Computed values

TiCuB (Cmcm) (-2.25% (001) biaxial strain) was studied in DFT (PBEsol), where its density of states N(E) averaged over approximately E<sub>F</sub> ± 0.2 eV equals 0.338 states/eV per atom, its strain energy per atom equals 13.68 meV/atom and its mean in-plane stress σ<sub>∥</sub> (positive = tensile) equals -9.482 GPa.
ordered Si<sub>0.5</sub>Ge<sub>0.5</sub> (Pmma) (+1.5% (010) biaxial strain) was studied in GFN1-xTB (tight binding), where its calculated band gap E<sub>g</sub> equals 0.00 eV. When Si0.5Ge0.5 (alloy, amorphous) is measured, the optical gap is 1.43 eV (film, hydrogenated a-Si,Ge:H, about 50 at.% Ge, magnetron sputtered, Tauc plot).
Within M06-HF, B1 MgSe ((110) biaxial strain, ε<sub>∥</sub> = +4.5%, ε<sub>⊥</sub> = 0) is found to have a calculated band gap E<sub>g</sub> of 6.98 eV. In the lab, unstrained MgSe (zincblende, F-43m) shows a band gap of 4.0 eV.
Within DFT (r2SCAN), VMo3N4 (P-3m1) is found to have a V/N of 9.7 A^3/atom.
β-CuAlO<sub>2</sub> was studied in DFT (r2SCAN) (remark: doubtful), where its one-third of the trace of the high-frequency dielectric tensor equals 4.199 and its static refractive index n(0) averaged over directions equals 2.049. Measurements on CuAlO2 (R-3m) find an electronic permittivity of 5.1 (single crystal, in the basal plane, fit to refractive-index dispersion from interference fringes).
Within DFT (r2SCAN), Ti<sub>4</sub>Ga<sub>2</sub>CN (P-3m1) is found to have a formation energy per atom of -1.11 eV/atom.
Within DFT (PBEsol), Ti2N2O (I4/mmm) is found to have a bulk elastic modulus of 180 GPa.
Within DFT (PBEsol), Ir<sub>6</sub>Ge<sub>2</sub>Si (P-6) is found to have a min. optical phonon freq. at Γ (imag. as negative) of -72.75 cm⁻¹.